Computed values

| crystal | space group | case | method | remark | computed energy band gap [eV] | observed |
|---|---|---|---|---|---|---|
| monoclinic Pd₂Au₃Sn₂ | #12 | (010) slab, 7.0 Å film | v2-sregTM | - | 0.00 | - |
| SrMg2Ag4 | I4/mmm | - | mTASK | - | 0.00 | - |
| trigonal Sc₃As₂S | #164 | (10-10) slab, 16.3 Å film | DFT-PBEsol | - | 0.00 | - |
| NpSb | Fm-3m | - | DFT (LDA) | - | 0.00 | - |
| orthorhombic BaPtAl₂ | #63 | (001) slab, 3.7 Å film | DFT-HSE06 | - | 0.00 | - |
| Rh2B | Pnma | (010) surface, 7.5 Å film | DFT-HSE06 | - | 0.00 | - |
| rutile HfO₂ | - | - | DFT-PBEsol | - | 3.89 | HfO2 (phase not stated): band gap 5.8 eV (approximate) |
| orthorhombic ScNiGa₂ | #63 | (001) slab, 9.6 Å film | vdW-DF2 | - | 0.00 | - |
| YRuZn2 | I4/mmm | (100) surface, 4.0 Å film | DFT-HSE06 | - | 0.00 | - |
| ScPd₇Ge₂ | - | thin film exposing the (100) face, about 8 Å thick (on the ordered crystal's own axes), with Ni for the outermost Pd | DFT-r2SCAN | - | 0.00 | - |
| Sr₃Co₂O₄Cl₂ | - | thin film exposing the (101) face, about 8 Å thick | DFT-HSE06 | doubtful | 2.07 | - |
| orthorhombic MgSnN₂ | - | (100) slab, 11.8 Å film | DFT-HSE06 | - | 1.27 | bulk MgSnN2 (alloy, Fm-3m): band gap 2.3 eV |
| BaScAuS3 | P21/m | - | HISS | - | 1.24 | - |
| orthorhombic Yb₂Co₃NiSi₄ | #21 | - | DFT-HSE06 | - | 0.00 | - |
| rhombohedral AuCoS₂ | #166 | (10-10) slab, 3.8 Å film | DFT-r2SCAN | - | 0.00 | - |
| monoclinic RbBS₃ | #14 | (001) slab, 11.2 Å film | HISS | - | 3.78 | - |
| cubic Cs₂RbAsF₆ | #225 | (110) slab, 13.3 Å film | DFT-r2SCAN | - | 4.58 | - |
| trigonal SrMg₅P₄ | #164 | (11-20) slab, 4.2 Å film | HLE16 | - | 2.28 | - |
| hexagonal TaPd₃ | #194 | (10-11) slab, 13.2 Å film | HSE03 | - | 0.00 | - |
| rhombohedral LaCuSO | #160 | - | DFT-r2SCAN | - | 2.38 | LaCuSO (tetragonal, P4/nmm): band gap 3.14 eV (direct) |
| ScCuO₂ | - | thin film exposing the (11-20) face, about 10 Å thick, with In for the outermost Sc | HSEsol | - | 2.03 | - |
| orthorhombic CsPbBr₃ | #63 | - | DFT-PBEsol | - | 2.64 | - |
| orthorhombic K₂Pd₃Se₄ | #69 | (110) slab, 10.9 Å film | DFT-PBEsol | - | 0.00 | - |
| orthorhombic LaNi₂SbN | #63 | - | HSE03 | - | 0.00 | - |